Simulation summary

B1 lead monotelluride | DFT-PBEsol | elastic constant C44: 14.85 GPa | Poisson's ratio (Hill average): 0.248 | longitudinal speed of sound in a polycrystal: 3.130 km/s | transverse speed of sound in a polycrystal: 1.812 km/s | elastic Debye temperature: 185.9 K; vs experiment: C44 = 13.22 GPa (altaite, 298 K), Poisson's ratio = 0.28 (rock salt, ultrasonic sound velocity), longitudinal speed of sound = 2910 m/s, or 2.91 km/s (rock-salt, ultrasonic), transverse speed of sound = 1559 m/s, Debye temperature = 136 K (from elastic constants, ultrasonic wave velocity)
BN [F-43m], at 5 GPa | DFT-PBE | calculated band gap: 4.49 eV; vs experiment: BN (zinc blende, F-43m) at ambient pressure: band gap = 6.2 eV (soft x-ray emission spectroscopy)
KCu2Se2 [I4/mmm] | DFT-PBEsol | density of states within about 0.2 eV of the Fermi level: 0.514 states/eV per atom | shear modulus (Hill average): 15.85 GPa | Young's modulus (Hill average): 41.78 GPa | elastic constant C11: 72.23 GPa | elastic constant C12: 18.02 GPa | elastic constant C13: 31.78 GPa
LaAl2Ge2 [P-3m1], +1% uniaxial strain along [0001] | MACE-MPA-0 (machine-learned potential) | energy relative to the unstrained cell: 0.382 meV/atom | uniaxial stress, positive in tension: 0.527 GPa
In2AlP2As [I-4m2] | DFT (LDA) | hole mass (harmonic mean over directions): 0.161 m_e | shear modulus (Hill average): 35.30 GPa | Young's modulus (Hill average): 91.30 GPa | elastic constant C11: 129.9 GPa | elastic constant C12: 35.17 GPa
half-Heusler HfNiSi, at 4 GPa | PET-OMat-S (machine-learned potential) | volume: 15.6 Å³ per atom
Na4HI3 [Pm-3m] | DFT-PBE (remark: doubtful) | hole mass (harmonic mean over directions): 2.320 m_e
Ga2AlAs3 [I-4m2] | revPBE+D3(BJ) | calculated band gap: 0.92 eV
Heusler YAu2In | PET-OMAD-S (machine-learned potential) | formation energy: -0.73 eV per atom
TlBiS2 (thallium bismuth disulfide) [R-3m], at 6 GPa | DFT-PBEsol | change in volume: -9.594 %
MgSc [Pm-3m], on the lattice of MgLa | DFT-PBEsol | phonon-limited resistivity at 300 K: 53.3 μΩ cm
YS [Fm-3m], on the lattice of YSe | DFT-r2SCAN | elastic Debye temperature: 321.1 K; vs experiment: unstrained YS (Fm-3m): Debye temperature = 370 K (from elastic constants, calculated from measured sound velocities, sound velocity)
AgLi [I41/amd] | DFT-PBEsol | density: 6.146 g/cm³ | lattice constant a: 3.913 Å | lattice constant c: 8.102 Å | mean distance from the Li site to its 12 nearest neighbours: 2.800 Å; vs experiment: a = 3.961, c = 8.283 Å (powder diffraction); AgLi (CsCl type, Pm-3m): density = 5.99 g/cm³
ZnGeN2 (zinc germanium dinitride) [R-3m] | DFT-PBEsol | volume: 9.5 Å³ per atom; vs experiment: ZnGeN2 (Pna21): volume = 11.40 Å³/atom (diffraction)
SiGe [P-6m2] | Tersoff (force field) | volume: 21.3 Å³ per atom
Na4I3Br [Pm-3m] | PET-OMAD-S (machine-learned potential) | transverse speed of sound in a polycrystal: 1.608 km/s | elastic Debye temperature: 168.8 K
fcc platinum | DFT-PBE | volume: 15.6 Å³ per atom; vs experiment: volume = 15.09 Å³/atom (diffraction)
LiGaAl [P6_3/mmc] | DFT-PBEsol | density: 3.450 g/cm³ | lattice constant c: 5.999 Å
layered lithium cobalt dioxide [R-3m] | DFT-PBEsol (remark: without LO-TO splitting) | highest zone-center phonon: 586 cm⁻¹; vs experiment: highest zone-centre phonon = 595 cm⁻¹ (rhombohedral layered, Raman spectroscopy)
CaMg2Sb2 [P-3m1] | DFT-r2SCAN | electron effective mass: 0.31 electron masses
Ti2NbC2N [I4mm] | PW91 | density of states within about 0.2 eV of the Fermi level: 0.352 states/eV per atom
NiB (nickel monoboride) [Cmcm] | WC | density of states within about 0.2 eV of the Fermi level: 0.284 states/eV per atom | mean Fermi velocity: 4.555 10⁵ m/s
SrCu2Si2 [I4/mmm] | DFT (LDA) | volume: 16.3 Å³ per atom; vs experiment: volume = 17.64 Å³/atom (diffraction)
2H-SiC [P63mc], started as wurtzite | PET-OMAD-S (machine-learned potential) | formation energy: -0.27 eV per atom; vs experiment: SiC (phase not stated): formation enthalpy = -65.3 kJ/mol, or -0.338 eV/atom (298 K, marked uncertain)